According to GW (G₀W₀@PBE), zinc blende gallium arsenide (at 2 GPa) has a computed Eg of 1.2 eV. Experimentally, GaAs (F-43m) at ambient pressure has a band gap of 1.43 eV (bulk). At the HSE06 level, trigonal ordered Sc₀.₅In₀.₅N in P3m1, #156 (+3.6% biaxial strain in the (0001) plane, other dimensions held) shows a computed Eg of 2.1 eV. According to LDA, CaZn5 in P6/mmm (on the lattice of CaPd5) has a computed Eg of 0.0 eV. At the HSE06@PBE level, 6H-silicon carbide in P6₃mc, #186 (+2.4% biaxial strain in the (11-20) plane) shows a computed Eg of 2.7 eV. Measurements on unstrained SiC (α (mainly 6H), P63mc) find a band gap of 2.86 eV (298 K). According to WC, cubic ordered K₀.₂₅Li₀.₇₅ in Fm-3m, #225 has a computed Eg of 0.0 eV. At the PBE0 level, alpha-aluminum hydride (+2% biaxial strain in the (10-10) plane, other dimensions held) shows a computed Eg of 4.1 eV. When unstrained AlH3 (R-3c) is measured, the optical gap is 3.72 eV (powder, UV-vis diffuse reflectance absorption edge). According to PBE0@PBE, tetragonal ordered Mg₀.₅Zn₀.₅O in P-4m2, #115 has a computed Eg of 4.5 eV. As measured, Mg0.5Zn0.5O (alloy) has a band gap of 4.5 eV (film). According to PBEsol, tetragonal ordered Ba₀.₅Sr₀.₅O in P4/mmm, #123 has a computed Eg of 2.0 eV.